Within r2SCAN+rVV10, Cu$_{2}$ZnSnTeSe$_{3}$ (Cm, monoclinic) is found to have a cell volume per atom of 24.1 A^3/atom.

RbAg$_{3}$Ge$_{2}$ (rubidium silver germanide) (Pmmn, orthorhombic) was studied in r2SCAN, where its cell volume per atom equals 25.3 A^3/atom.

body-centered cubic Ag$_{3}$PO$_{4}$ was studied in r2SCANh, where its cell volume per atom equals 13.6 A^3/atom. Experimentally, it has a volume of 13.68 Å³/atom (diffraction).

Within r2SCAN+rVV10, ScGa (Cmcm) (no spin) is found to have a cell volume per atom of 19.7 A^3/atom. When ScGa (Cmcm) is measured, the volume is 19.98 Å³/atom (diffraction).

Cs$_{2}$Th$_{3}$Te$_{6}$ (cesium thorium telluride) (C2/m, monoclinic) was studied in r2SCAN+rVV10, where its cell volume per atom equals 42.9 A^3/atom.

Within r2SCANh, NbSi15B8P8 (C2) is found to have a cell volume per atom of 15.4 A^3/atom.

Within r2SCAN+rVV10, CuIn3P2Te2 (P-4m2) is found to have a cell volume per atom of 27.6 A^3/atom.

Ag$_{8}$Cd$_{15}$PdAl$_{8}$O$_{32}$ (I$\bar{4}$, tetragonal) (no spin) was studied in r2SCAN, where its cell volume per atom equals 13.8 A^3/atom.

Within r2SCAN, Cu$_{2}$SnSeS$_{2}$ (Cc, monoclinic) is found to have a cell volume per atom of 21.0 A^3/atom.

Within r2SCAN+rVV10, K$_{3}$TlPr$_{4}$Te$_{8}$ (potassium thallium praseodymium telluride) (R$\bar{3}$m, rhombohedral) is found to have a cell volume per atom of 37.3 A^3/atom.

Within r2SCAN+rVV10, Nb4AlC2 (Cmcm) is found to have a cell volume per atom of 14.0 A^3/atom.

Within r2SCAN, HfRuP (P-62m) (no spin) is found to have a cell volume per atom of 14.9 A^3/atom.

Within r2SCAN, Ti5Ir (C2/m) is found to have a cell volume per atom of 16.2 A^3/atom.

CuBeGaSe3 (Cc) was studied in HSE06, where its cell volume per atom equals 20.3 A^3/atom.

LaZrSbO$_{6}$ (P312, trigonal) was studied in r2SCAN+rVV10, where its cell volume per atom equals 14.4 A^3/atom.

Within r2SCAN, the Ti-Nb-Tl compound Ti$_{2}$NbTl (P4/mmm, tetragonal) is found to have a cell volume per atom of 18.5 A^3/atom.

Within r2SCAN+rVV10, La$_{4}$Bi$_{2}$O (lanthanum bismuth oxide) (P4/nmm, tetragonal) is found to have a cell volume per atom of 29.7 A^3/atom.

Ca4Ag3In (Pmm2) was studied in r2SCAN, where its cell volume per atom equals 27.6 A^3/atom.

Within r2SCAN, MnAu$_{3}$(BrO$_{3}$)$_{6}$ (P$\bar{1}$, triclinic) is found to have a cell volume per atom of 16.0 A^3/atom.

Within HSEsol, Zn$_{15}$Be$_{16}$SnTe$_{32}$ (zinc beryllium tin telluride) (I$\bar{4}$m2, tetragonal) is found to have a cell volume per atom of 25.2 A^3/atom.

Within r2SCAN+rVV10, RuTeSe (P2$_{1}$3, cubic) is found to have a cell volume per atom of 19.8 A^3/atom.

Within B3LYP, Ba$_{8}$Sr$_{7}$CaBi$_{8}$In$_{8}$O$_{48}$ (P1, triclinic) is found to have a cell volume per atom of 15.1 A^3/atom.

Within r2SCAN, the Nb-Cu compound Nb$_{5}$Cu (Cmmm, orthorhombic) is found to have a cell volume per atom of 17.0 A^3/atom.

TiS (titanium sulfide) (P6$_{3}$/mmc, hexagonal) was studied in r2SCAN, where its cell volume per atom equals 14.8 A^3/atom. When it is measured, the volume is 15.18 Å³/atom (diffraction).